First-principles data

## BaCaO2 (P4/mmm)
DFT-LDA results
cell volume per atom: 17.3 Å^3/atom

## Ga8TeSe7 (P3m1), uniaxially strained by +0.75% along [11-20]
PET-MAD-S 1.6+D3(BJ) (machine-learned potential) results
cell volume per atom: 25.2 Å^3/atom

## Mg3TaN3 (Cmcm)
r²SCAN results
cell volume per atom: 13.1 Å^3/atom

## AuZn5 (P-62m)
r²SCAN+rVV10 results
cell volume per atom: 14.3 Å^3/atom

## PdPt2Te3Se3 (R3)
vdW-DF3-opt2 results
cell volume per atom: 22.5 Å^3/atom

## BaOs2O6 (P-31m)
r²SCAN results
cell volume per atom: 15.2 Å^3/atom

## MgCd3S2Se2 (R3m)
r²SCAN results
cell volume per atom: 26.4 Å^3/atom

## Ag2ZnPbS4 (I-4), -0.5% biaxial strain parallel to (001)
GGA-PBEsol results
cell volume per atom: 22.9 Å^3/atom

## palladium tetrachloride (PdCl4) (I41md)
r²SCAN results
cell volume per atom: 22.9 Å^3/atom

## CoGaSn (F-43m)
r²SCAN results
cell volume per atom: 16.9 Å^3/atom

## MgZn2O3 (Pmn21)
PET-MAD-S 1.6 (machine-learned potential) results
cell volume per atom: 11.8 Å^3/atom

## A15 Nb3Pt (Pm-3n)
r²SCAN results
cell volume per atom: 17.3 Å^3/atom
experiment: volume 16.96 Å³/atom (diffraction)